With PBEsol, we obtain for MnMgSTe (P4/mmm) (remark: not the ground state) a mean atomic volume of 20.6 Å³/atom.
With PBEsol, we obtain for Ag₃PSe₄ (Pmn2₁) an electron effective mass of 0.14 m₀.
With OFR2, we obtain for MoCr₃Nb₂ (R-3m) an electronic density of states near the Fermi level (within about 0.2 eV) of 1.157 states/eV per atom.
Calculations on scandium oxyiodide (Pmmn) with HSE06 yield a computed bandgap energy of 3.12 eV.
Calculations on SnInAl₂Cu₂Sc₂ (Cmmm) with r2SCAN yield a mean atomic volume of 17.8 Å³/atom.
Calculations on NbZr₄C₄ (I4/m) with HSE12s yield an incompressibility of 208 GPa.
With r2SCAN+D3(BJ), we obtain for SnCdO₂ (Pmm2) a longest O–neighbour distance in the first coordination sphere of 2.268 Å.
With r2SCAN, we obtain for Al4B3P3As4 (R3m) (+0.75% uniaxial strain along [0001]) a computed lowest direct bandgap of 0.803 eV.
With PBEsol, we obtain for TiPrGe (P4/nmm) (+1.6% biaxial strain in the (100) plane) a mean atomic volume of 21.2 Å³/atom. Experiment gives unstrained TiPrGe (P4/nmm) a volume of 22.24 Å³/atom (diffraction).
Calculations on PtEu (Cmcm) with r2SCAN yield a net magnetic moment μ of 3.43 μ_B/atom.
Calculations on Co₂W (Fd-3m) with EAM (force field) yield a polycrystalline P-wave velocity of 5.094 km s⁻¹, a transverse elastic wave velocity in the polycrystal of 2.541 km s⁻¹ and a θD^el of 362.5 K.
Calculations on TaZr₂Te₆ (C2/m) (+3% shear strain between [100] and [010]) with LDA yield an electronic density of states near the Fermi level (within about 0.2 eV) of 0.481 states/eV per atom.
With M06, we obtain for β-acetonitrile (MeCN) (+4.5% uniaxial strain along [010], other dimensions held) a computed bandgap energy of 9.01 eV.
Calculations on cesium hexafluoroaurate (R-3) with HSE06 yield a mean atomic volume of 19.4 Å³/atom.
With r2SCAN, we obtain for RuIr (P-3m1) (-2% biaxial strain in the (0001) plane) a (0001) out-of-plane strain of 1.365 %.
With PBEsol, we obtain for Cu₂B₂S₃Se (Pc) (-3% uniaxial strain along [100]) a median energy of optical excitations of 4.966 eV, a strain energy Es of 6.872 meV atom⁻¹ and an axial stress under uniaxial loading (tensile positive) of -4.811 GPa.